Calculated properties

DFT-r2SCAN gives Zr5Tl3 (I4/mcm) (no spin) a mean atomic volume of 22.9 Å³ per atom.
DFT-r2SCAN predicts that Li2EuGe (Pmmn) has a mean atomic volume of 22.0 Å³ per atom.
DFT-r2SCAN gives Tl2TiS3 (P21/m) a mean atomic volume of 24.0 Å³ per atom.
DFT-r2SCAN gives FLu2NSe (P3m1) a mean atomic volume of 17.0 Å³ per atom.
DFT-PBE predicts that corundum-type In2O3 (R-3c) has a mean atomic volume of 13.2 Å³ per atom. Measurements on it find a volume of 12.61 Å³/atom (diffraction).
DFT-r2SCAN gives CaCu2MgP2 (P-3m1) a mean atomic volume of 16.7 Å³ per atom.
DFT-r2SCAN gives KCu3O4 (Cmmm) a mean atomic volume of 14.6 Å³ per atom.
DFT-r2SCAN gives Fe2Mn2Se5 (I-4) a mean atomic volume of 30.6 Å³ per atom.